According to HSE06, HfCr5Ga2 (space group P-4m2) has a calculated VBM–CBM gap of 0.00 eV. According to BEEF-vdW, Co₅NiTi (space group P4/mmm) (keeping the TiNiPt₅ lattice) (remark: doubtful) has a mean density of states in a window of roughly ±0.2 eV centred on EF of 1.644 states/eV per atom, a spin polarization around the Fermi energy of -81.18 % and a max. atomic spin moment ms of 1.734 Bohr magnetons. According to PET-OMat-S (machine-learned potential), Mg₂SeTe (space group R3m) (-3.6% (0001) biaxial strain) (remark: without LO-TO splitting) has a highest optical phonon frequency at Γ of 304 cm^-1. At the r2SCAN level, SnPb₃O₆ (space group R-3) shows a static dielectric constant of 57.9. At the PBEsol level, wurtzite CdO shows a volume of 16.1 A^3/atom. Experiment gives CdO (Fm-3m) a volume of 12.94 Å³/atom (diffraction). According to r2SCAN, delafossite InAgO₂ (uniaxial strain ε = -1% along [11-20]) has an energy difference ΔE with respect to the unstrained lattice of 0.659 meV/atom and a tension-positive uniaxial stress of -1.442 GPa. At the PBEsol level, PbMn₄Ca₂Ge₃ (space group Amm2) shows a ΔEf of -0.20 eV per atom. At the LDA level, SrBaSe₂O₆ (space group R-3) shows a reciprocal of the direction-averaged inverse hole effective mass of 2.157 m0. At the r2SCAN level, HfGe (space group P6₃/mmc) shows a ΔEf of -0.65 eV per atom. At the PET-OMat-S (machine-learned potential) level, PdPt₂Sc (space group P4/mmm) shows a highest phonon frequency at q = 0 for the cell used in the calculation of 223.9 cm^-1. At the MACE-MPA-0 (machine-learned potential) level, Mo₂Ti₂GeSi (space group P4mm) (remark: doubtful: the cell is unstable against strain in DFT) shows a GH of 50.24 GPa, a VRH Young's modulus of 139.4 GPa, a C11 of 254.7 GPa, a C12 of 248.9 GPa, a C13 of 118.7 GPa and a C33 of 384.3 GPa. At the GAM level, SnZrS₂Se₂ (space group Cm) shows a mean density of states in a window of roughly ±0.2 eV centred on EF of 0.123 states/eV per atom. At the TASK level, ZnGaInO₄ (space group R3m) shows a calculated VBM–CBM gap of 2.66 eV. In experiments on ZnGaInO4 (R-3m), the band gap is 3.5 eV (single crystal). According to PBEsol, SnGe₂SiO₈ (space group P-4) has a lowest zone-center optical phonon frequency (negative if imaginary) of 30.39 cm^-1, an ε∞ (isotropic average) of 2.755, a static refractive index n(0) averaged over directions of 1.660 and a Δn (ne − no) of 0.040. According to PBEsol, GaCuPdIr (space group F-43m) (-2% (001) biaxial strain) has a calculated VBM–CBM gap of 0.00 eV. At the r2SCAN level, Be₄Se₃O (space group P-43m) shows a mass density of 4.248 g/cm³, a ⟨dNN⟩ of 1.946 Å, a unit cell dimension a of 4.834 Å, a mean Se–neighbor distance (4 nearest neighbors) of 2.215 Å and a mean O–neighbor distance (4 nearest neighbors) of 1.784 Å. At the PET-OMAD-S (machine-learned potential) level, KCsS (space group R-3m) shows a bulk modulus B of 17 GPa. According to SevenNet-0 (machine-learned potential), SnAuCd (space group F-43m) has a ΔEf of -0.22 eV per atom. At the GFN1-xTB (tight binding) level, 1T-NbSe₂ (at 8 gigapascals) (remark: without LO-TO splitting) shows a highest optical phonon frequency at Γ of 315 cm^-1. At the LDA level, pyrite FeS₂ (at 15 gigapascals) shows a volume of 11.6 A^3/atom. When FeS2 (Pa-3) at ambient pressure is measured, the volume is 13.24 Å³/atom (diffraction). According to rev-vdW-DF2+SOC, VRuPt2 (space group P4/mmm) (on the lattice of VFePt2) has a mean density of states in a window of roughly ±0.2 eV centred on EF of 1.105 states/eV per atom. At the vdW-DF3-opt1 level, Cu2ZnSnS4 (space group I-4) (+2.4% biaxial strain in the (001) plane) shows an energy difference ΔE with respect to the unstrained lattice of 5.454 meV/atom and an average of the two in-plane principal stresses (tension taken as positive) of 1.859 GPa. According to r²SCAN+rVV10, GeBrI (space group C2/m) has a lowest zone-center optical phonon frequency (negative if imaginary) of 32.71 cm^-1. At the HSE06 level, SbSO (space group I4/mmm) (+2% strain along the [110] axis, no transverse cell relaxation) (remark: doubtful) shows a calculated lowest direct band-gap energy E_dir of 1.192 eV. According to r²SCAN+D3(BJ)-ATM, MgCd3SeS3 (space group R3m) has a volume of 25.2 A^3/atom. According to PBEsol, Al₈PAs₇ (space group R3m) has a static dielectric constant of 11.4. At the PBEsol+D3(BJ) level, ZnBeS₂ (space group P-4m2) (remark: without LO-TO splitting) shows a highest optical phonon frequency at Γ of 583 cm^-1. According to HSEsol, MoLaN₃ (space group Ama2) has a calculated lowest direct band-gap energy E_dir of 1.880 eV. According to PBEsol, WCd₂MgO₆ (space group R3) (+3% [0001]/[11-20] shear strain) has an energy difference ΔE with respect to the unstrained lattice of 2.133 meV/atom and a shear component of the stress tensor of 1.967 GPa. At the PBEsol level, Nb₃HfSe₆ (space group R-3) shows a ΔEf of -0.88 eV per atom. According to PET-MAD-S 1.6 (machine-learned potential), Pb₁₆Sr₅Ba₃ (space group Pm) has a ΔEf of -0.54 eV per atom. According to HSE06, ScAuS₂ (space group R-3m) has a calculated VBM–CBM gap of 2.14 eV.